DFT results

formula & symmetry & system & method & remark & result & experiment \\
\hline
monoclinic Lu$_{2}$Si$_{2}$O$_{7}$ & No. 12 & Cr$_{Si}$ defect, 1 in 6 & DFT-HSE06 & - & calculated largest gap near E$_{F}$ 4.143 eV; calculated energy of the lowest unoccupied state relative to the highest occupied state 4.143 eV; total spin moment m$_{s}$ of the cell 2 μ_B & undoped Lu2Si2O7 (C2/m): optical gap 7.15 eV (10 K, exciton peak in synchrotron VUV luminescence excitation) \\
AgTlS & Pnma & - & DFT-HSE06 & - & calculated largest gap near E$_{F}$ 1.078 eV; calculated energy of the lowest unoccupied state relative to the highest occupied state 1.078 eV & - \\
monoclinic Mg$_{3}$Sc$_{2}$SiO$_{8}$ & No. 8 & Cu$_{Mg}$ defect (site 1 of 3), 1 in 6 & DD-RSH-CAM & - & calculated largest gap near E$_{F}$ 7.173 eV; calculated energy of the lowest unoccupied state relative to the highest occupied state 7.173 eV; total spin moment m$_{s}$ of the cell 1 μ_B; maximum spin magnetic moment on a single atom 0.894 μ_B & - \\
CuF$_{3}$ & - & O$_{F}$ defect in a sheet, 1 in 24 & DFT-r2SCAN & - & calculated largest gap near E$_{F}$ 1.620 eV; calculated energy of the lowest unoccupied state relative to the highest occupied state 1.620 eV & - \\
monoclinic Ga$_{4}$AlP$_{3}$Sb$_{2}$ & No. 8 & Ge$_{Ga}$ defect (site 2 of 4), 1 in 12 & DFT-HSE06 & - & calculated largest gap near E$_{F}$ 0.880 eV; calculated energy of the lowest unoccupied state relative to the highest occupied state 0.000 eV & - \\
monoclinic CsCOF$_{3}$ & No. 14 & N$_{O}$ defect, 1 in 4 & DFT-HSE06 & - & calculated largest gap near E$_{F}$ 2.866 eV; calculated energy of the lowest unoccupied state relative to the highest occupied state 2.866 eV; total spin moment m$_{s}$ of the cell 1 μ_B; maximum spin magnetic moment on a single atom 0.438 μ_B & - \\
monoclinic NaGeSbO$_{5}$ & No. 15 & Al$_{Ge}$ defect, 1 in 6 & r²SCANh & - & calculated largest gap near E$_{F}$ 3.549 eV; calculated energy of the lowest unoccupied state relative to the highest occupied state 0.293 eV; total spin moment m$_{s}$ of the cell 1 μ_B; maximum spin magnetic moment on a single atom 0.229 μ_B & - \\
monoclinic ordered Sn$_{0.25}$Si$_{0.25}$Ge$_{0.5}$ & No. 8 & - & DFT-r2SCAN & - & calculated largest gap near E$_{F}$ 0.342 eV; calculated energy of the lowest unoccupied state relative to the highest occupied state 0.342 eV & - \\
rhombohedral InGaZnO$_{4}$ & No. 160 & neutral Zn$_{i}$ defect, 28-atom cell & HSEsol & - & calculated largest gap near E$_{F}$ 2.093 eV; calculated energy of the lowest unoccupied state relative to the highest occupied state 0.198 eV & undoped InGaZnO4 (R-3m): band gap 3.27 eV (powder, optical gap) \\
wurtzite CdTe & No. 186 & - & DFT-HSE06 & - & calculated largest gap near E$_{F}$ 1.611 eV; calculated energy of the lowest unoccupied state relative to the highest occupied state 1.611 eV & CdTe (P63mc): band gap 1.47 eV (film, UV-Vis absorption) \\
triclinic K$_{2}$SnSe$_{3}$ & No. 2 & neutral Se$_{Sn}$ defect, 36-atom cell & DFT (LDA) & - & calculated largest gap near E$_{F}$ 1.346 eV; calculated energy of the lowest unoccupied state relative to the highest occupied state 1.346 eV & - \\
cubic Ag$_{3}$NbS$_{4}$ & No. 215 & Cd$_{Ag}$ defect, 1 in 12 & r²SCAN+D3(BJ)-ATM & - & calculated largest gap near E$_{F}$ 1.211 eV; calculated energy of the lowest unoccupied state relative to the highest occupied state 0.349 eV & - \\
orthorhombic AgCNS & No. 58 & Cd$_{Ag}$ defect, 1 in 8 & DFT-HSE06 & - & calculated largest gap near E$_{F}$ 1.676 eV; calculated energy of the lowest unoccupied state relative to the highest occupied state 0.662 eV; total spin moment m$_{s}$ of the cell 1 μ_B; maximum spin magnetic moment on a single atom 0.243 μ_B & AgCNS (C2/c): band gap 3.4 eV (powder, nanostructure, diffuse reflectance) \\
monoclinic Ga$_{3}$Al$_{3}$P$_{5}$As & No. 3 & neutral As$_{P}$ defect (site 3 of 3), 24-atom cell & AM05 & - & calculated largest gap near E$_{F}$ 1.356 eV; calculated energy of the lowest unoccupied state relative to the highest occupied state 1.356 eV & - \\
monoclinic Ba$_{2}$ZnSi$_{2}$O$_{7}$ & No. 15 & - & DFT-HSE06 & - & calculated largest gap near E$_{F}$ 5.889 eV; calculated energy of the lowest unoccupied state relative to the highest occupied state 5.889 eV & - \\
tetragonal NbVO$_{5}$ & No. 129 & neutral v$_{O}$ defect (next to 1 Nb), 28-atom cell & PBEsol+U & - & calculated largest gap near E$_{F}$ 1.866 eV; calculated energy of the lowest unoccupied state relative to the highest occupied state 0.000 eV & - \\
tetragonal Cu$_{2}$ZnSnS$_{4}$ & No. 112 & neutral Zn$_{i}$ defect, 32-atom cell & DFT-HSE06 & - & calculated largest gap near E$_{F}$ 0.671 eV; calculated energy of the lowest unoccupied state relative to the highest occupied state 0.671 eV & - \\
SrAlSiN3 & P21 & S substituting for N (next to 1 Al and 2 Si), 1 in 24 & DFT (LDA) & - & calculated largest gap near E$_{F}$ 3.013 eV; calculated energy of the lowest unoccupied state relative to the highest occupied state 0.000 eV & - \\
rhombohedral BaCoSe$_{2}$O$_{8}$ & No. 148 & neutral V$_{O}$ defect (4-fold site), 36-atom cell & r²SCAN+rVV10 & - & calculated largest gap near E$_{F}$ 1.763 eV; calculated energy of the lowest unoccupied state relative to the highest occupied state 1.763 eV & - \\
monoclinic Cd$_{2}$HgZn$_{2}$S$_{5}$ & No. 8 & - & DFT-HSE06 & - & calculated largest gap near E$_{F}$ 1.966 eV; calculated energy of the lowest unoccupied state relative to the highest occupied state 1.966 eV & - \\
trigonal ZrTi$_{2}$SnS$_{8}$ & No. 156 & neutral V$_{Ti}$ defect (site 2 of 2), 36-atom cell & HSE06+D3(BJ) & - & calculated largest gap near E$_{F}$ 1.184 eV; calculated energy of the lowest unoccupied state relative to the highest occupied state 1.184 eV & - \\
monoclinic Be$_{2}$Cd$_{2}$Zn$_{3}$S$_{7}$ & No. 8 & - & r²SCAN+D3(BJ) & - & calculated largest gap near E$_{F}$ 2.660 eV; calculated energy of the lowest unoccupied state relative to the highest occupied state 2.660 eV & - \\
monoclinic Sr$_{2}$CoTeO$_{6}$ & No. 14 & Cr$_{Co}$ defect, 1 in 4 & CAM-B3LYP & doubtful & calculated largest gap near E$_{F}$ 2.212 eV & - \\
rutile GeO2 & P42/mnm & Pb substituting for Ge, 1 in 8 & r²SCAN+rVV10 & - & calculated largest gap near E$_{F}$ 1.785 eV; calculated energy of the lowest unoccupied state relative to the highest occupied state 1.785 eV & undoped GeO2 (rutile, P42/mnm): band gap 4.6 eV \\